DFT results

crystal; symmetry; case; method; remark; result; experimental value
HfZrO4 (HZO); Pmmn, No. 59; +1.6% [001] uniaxial strain, lateral dimensions fixed; PBEsol; -; calculated bandgap energy 4.11 eV; -
INW; -; 2D sheet; LDA; -; near-Fermi-level density of states (DOS, window half-width ≈ 0.2 eV) 0.574 states/eV per atom; -
rock salt aluminum nitride; -; uniaxial [111] strain of -1%; MEAM (force field); without LO-TO splitting; highest phonon wavenumber at q = 0 (without LO–TO splitting) 468 cm^-1; AlN (F-43m): highest zone-centre phonon = 646 cm⁻¹ (film, infrared spectroscopic ellipsometry)
NbSi8W3; Cmmm, No. 65; -; PET-OMAD-S (machine-learned potential); -; volume 13.6 Å3/atom; -
CoGaNa2O4; P-3m1, No. 164; at 5 GPa; PBE; -; volume 9.9 Å3/atom; -
AgHgPd2; C2/m, No. 12; -; PBE; -; volume 17.3 Å3/atom; -
O4VZr; Pmc21, No. 26; FM ordering; PBEsol; -; magnetic moment 0.17 μB per atom; -
N4Nb3Ta; P-6m2, No. 187; uniaxial [11-20] strain of -1.6%; PBE; -; volume 10.6 Å3/atom; -
InGa2Al3N6; Cm; -; PBEsol; -; electron band mass 0.24 mₑ; -
O8Ti3Zr; P2, No. 3; uniaxial [001] strain of -1.6%; PBEsol; doubtful; directionally averaged hole effective mass (harmonic mean) 2.245 mₑ; -
Na3Li3Cl4I2; P2/m; -3% biaxial strain in the (100) plane; PBEsol; -; "lattice parameter a 7.086 Å; b lattice parameter 3.876 Å; lattice parameter c 9.401 Å; volumetric mass density 3.122 g/cm^3; mean nearest-neighbour (NN) spacing 2.698 Å; minimum distance from Cl to its nearest neighbors 2.588 Å"; -
Si5Sn3; P-43m, No. 215; at 2 GPa; PBE+D3(BJ); doubtful; electron band mass 0.18 mₑ; -